DFT-PBE predicts that Ge₃SnSi₂N₈ (R3̄m) has a D_calc of 5.887 g/cm³, a mean nearest-neighbor separation of 1.885 Å, a cell parameter a of 5.847 Å, a lattice parameter c of 14.43 Å, a mean separation ⟨d⟩ between silicon and its 4 closest neighbors of 1.823 Å and a mean separation ⟨d⟩ between tin and its 4 closest neighbors of 2.118 Å. DFT-PBE gives Bi substituting for S in LiAuS (Fddd) (1 in 8) a calculated energy gap between occupied and unoccupied states of 0.000 eV. DFT-PBE gives LiPt (P6̄m2) a calculated bandgap energy of 0.00 eV. DFT-PBE predicts that the (1 0 0) face of ZrO₂ (zirconia) (P4₂/nmc) (7.2 Å thick film) has an ionization energy of 5.85 eV. DFT (LDA) predicts that CdMnZnTe₃ (Imm2) has a highest spin magnetic moment among all atomic sites of 4.552 μB. DFT-PBE predicts that a phosphorus-on-oxygen substitution (P_O) (next to 1 Zr) in Pb₂ZrTiO₆ (PZT 50/50) (P4mm) (8.33% P doping) (remark: doubtful: the moment doesn't fit the electron count, so bands are partly filled on this k-mesh) has a calculated widest band gap in the vicinity of the Fermi level of 1.171 eV and a calculated energy gap between occupied and unoccupied states of 0.000 eV. PET-OMat-S (machine-learned potential) gives In₂PAs (R3̄m) a VRH shear modulus G of 27.82 GPa, a Young's modulus E in the Hill approximation of 72.23 GPa, an elastic tensor component C11 of 96.58 GPa, an elastic tensor component C12 of 37.56 GPa, an elastic tensor component C13 of 45.17 GPa and an elastic tensor component C33 of 87.62 GPa. DFT-PBEsol predicts that the (11-20) surface of Ge2SiC (P3m1) (3.5 Å film) has a γ_surf of 0.49 J/m2. revPBE predicts that a (0 1 0)-oriented FeB-type YNi surface (Pnma) (6.1 Å thick film) has an E_vac − EF of 3.37 eV. DFT-PBE predicts that LaSi₂TaO₈ (I4̄m2) (remark: doubtful: it includes the strain energy of another functional's geometry) has an E_form of -2.84 eV per atom. PET-OMat-S+D3(BJ) (machine-learned potential) gives a neutral tellurium vacancy (V_Te) in NaSbTe₂ (R3̄m) (28 atoms per supercell, pure elements as reference) an E_form of 2.00 eV. DFT-PBEsol predicts that a (1 0 0)-oriented CoNbO₄ surface (C2/m) (17.3 Å thick film) (remark: doubtful: the cells may differ in a second way, such as a distortion that only some of them made, so their differences needn't come from the stated change) has a γ_surf of 1.43 J/m2. HSE06@PBE gives a (0 0 1)-oriented SiGe surface (Pmma) (22.4 Å thick hydrogen-passivated film) a calculated bandgap energy of 1.28 eV. When Si0.5Ge0.5 (alloy, amorphous) is measured, the optical gap is 1.43 eV (film, hydrogenated a-Si,Ge:H, about 50 at.% Ge, magnetron sputtered, Tauc plot). DFT (LDA) predicts that a 2D sheet of rhombohedral bismuth triiodide (2-layer slab) has an ionization energy of 6.64 eV. Experiment gives BiI3 (R-3) an ionisation energy of 6.3 eV (film, ultraviolet photoelectron spectroscopy). DFT-PBE predicts that the (10-10) surface of NiAs-type MgTe (P63/mmc) (14.7 Å film) has a calculated smallest direct gap of 1.504 eV. In the lab, bulk MgTe (zincblende, F-43m) shows a band gap of 3.4 eV (direct, low temperature). DFT-PBEsol gives SnSi₅Ge₅C (Pm) (remark: doubtful: it includes the strain energy of another functional's geometry) a mixing enthalpy with respect to Pm SnSi₅Ge₆ and Pm SnSi₅C₆ of 164.8 meV/atom.